Simulation summary

ScAl$_3$O$_6$ in P$\bar{6}$m2, constrained to the ScGa$_3$O$_6$ lattice / DFT (LDA) / calculated band gap: 2.44 eV
Ag$_2$Al$_2$SeS$_3$ in C2 / hybrid DFT (HSE06) / calculated band gap: 2.95 eV
RbNaAg2Se2 in P-3m1 / TPSSh / calculated band gap: 0.75 eV
Ca3Mg in P-6m2 / BEEF-vdW / calculated band gap: 0.00 eV
Sr$_2$CuI$_6$ in C2/m / DFT (LDA) / calculated band gap: 0.00 eV
WMoTiC$_3$ in P$\bar{6}$ / BEEF-vdW / calculated band gap: 0.00 eV
CsMgAuSeS in C2/m / PBE0 / calculated band gap: 3.77 eV
LaYCo2Ge2Si4 in Amm2 / DFT (PBEsol) / calculated band gap: 0.00 eV
LiNa3I4 in I-42m / evGW0@r2SCAN / calculated band gap: 6.70 eV
CsC in Immm / DD-r2SCANH / calculated band gap: 5.64 eV
LaHg$_3$Al in I4mm, +0.5% equibiaxial strain in (001) / hybrid DFT (HSE06) / calculated band gap: 0.00 eV
Li$_3$O in P$\bar{3}$1m / hybrid DFT (HSE06) / calculated band gap: 0.00 eV
Cr$_2$InB in P6$_3$/mmc / mBEEF / calculated band gap: 0.00 eV
TiMoAuAl in Pmmm / hybrid DFT (HSE06) / calculated band gap: 0.00 eV
CaPbF6 in R-3 / DFT (LDA) / calculated band gap: 3.69 eV
Na$_3$InP$_2$ in Ibam, -3% equibiaxial strain in (001) / r2SCAN+D3(BJ)-ATM / calculated band gap: 1.48 eV [observed: unstrained Na3InP2 (P21/c): band gap = 1.37 eV (powder, UV-Vis reflectance)]